Computed values

[DFT-PBEsol] tetragonal In2 N1 P1 (space group P4/mmm): length of lattice vector a = 3.619 Å, cell length c = 5.096 Å, crystal density = 6.832 g cm⁻³, mean nearest-neighbor separation = 2.548 Å
[DFT-PBEsol] Zn6SeS2Te3 (space group P31m), +1.6% biaxial strain in the (0001) plane, other dimensions held: lowest optical phonon frequency at Γ (imaginary shown as negative) = 48.70 cm^-1
[DFT-PBEsol] Sn5Si3 (space group R3m): density of states within about 0.2 eV of the Fermi energy = 0.065 states/eV per atom
[DFT-PBEsol] trigonal As1 Mn1 P1 V1 (space group P3m1), at 1.5 GPa: ΔV/V0 = -1.087 %
[DFT-PBEsol] orthorhombic Ag3 Cu3 In2 (space group Pmm2): length of lattice vector a = 2.912 Å, length of lattice vector b = 8.519 Å, cell length c = 5.332 Å, crystal density = 9.337 g cm⁻³, mean nearest-neighbor separation = 2.658 Å, shortest bond length from Ag to its first coordination sphere = 2.605 Å
[DFT-PBEsol] tetragonal O6 Re1 W1 (space group P4/mmm), +1% uniaxial strain along [001]: volume = 13.7 Å³/atom
[DFT-PBEsol] tetragonal Cd2 Se1 Te1 (space group P4/mmm): volume = 24.8 Å³/atom
[DFT-PBE] tetragonal Co1 Hf1 Si2 V1 (space group I-4m2): net magnetization = 0.36 Bohr magnetons per atom
[HSE06@PBE] BiOF (space group R-3m): calculated Eg^dir = 4.421 eV [experimental value: BiOF (matlockite (PbFCl) type, P4/nmm): band gap 3.6 eV]
[optB88-vdW] cubic As1 F6 K1 Rb2 (space group Fm-3m), on the lattice of Rb2KInF6 (remark: doubtful): electron band mass = 1.27 m₀
[DFT-PBE] hexagonal Co12 P7 Tb2 (space group P-6): volume = 12.0 Å³/atom
[DFT (LDA)] MgZnO2 (space group R3m), -1.2% uniaxial strain along [11-20]: calculated Eg^dir = 1.554 eV [experimental value: MgZnO2 (alloy, P63mc): band gap 4.5 eV (film)]
[DFT-PBEsol] hcp Ni (remark: doubtful): average vF = 2.161 10⁵ m/s
[DFT-PBEsol] rhombohedral In1 Pb1 (space group R-3m): C13 = 32.34 GPa, C33 = 56.41 GPa, C44 = 5.44 GPa, Poisson's ratio from the Hill-averaged bulk and shear moduli = 0.434, vL (polycrystal) = 2.252 km s⁻¹, transverse acoustic velocity vT in polycrystalline form = 0.768 km s⁻¹
[DFT-PBEsol] monoclinic Ge5 N8 Si1 (space group Pm), +1% uniaxial strain along [010], other dimensions held: calculated band gap = 2.40 eV
[DFT-PBEsol] trigonal Ag1 Al12 Cu1 Ir2 (space group P3m1), at 15 GPa: volume = 14.2 Å³/atom